Simulation summary

With GGA-PBEsol, we obtain for rock-salt InP in Fm-3m a heat of formation of -0.04 eV per atom. Measurements on InP (F-43m) find a formation enthalpy of -75 kJ/mol (298 K, thermochemical tables).
Calculations on Ir2PtNi in Pmm2 with RPA@r2SCAN yield a heat of formation of -0.02 eV per atom.